{"compound": "spinel Fe2GeO4", "method": "r2SCAN+U", "largest local moment [μ_B]": 3.48, "saturation magnetization [T]": 0.00, "energy by which FM order is favored over the best competing order [meV per magnetic atom]": -3, "measured": "ordered moment = 4.05 μB (for Fe, 1.8 K, neutron powder diffraction)"}
{"compound": "BaCaPb", "space_group": "Pnma", "method": "HSE06+D3", "total magnetic moment per atom [μ_B/atom]": 0.0}
{"compound": "BeSnSb2", "space_group": "I-42d", "method": "a fit to the RPA's screening (on r2SCAN's bands)", "screening parameter [Å⁻¹]": 1.16}
{"compound": "RbTlGeS3", "space_group": "#12", "method": "r2SCAN+rVV10", "m*_DOS,e [m0]": 1.67, "m*_DOS,h [m0]": 2.65, "smallest vertical gap to the next band up among states near the conduction band edge [eV]": 0.91, "electron effective mass in the lightest direction [m0]": 0.79, "largest principal value of the conduction-band effective mass tensor [m0]": 2.44, "absolute CBM offset between spin channels [eV]": 0.00}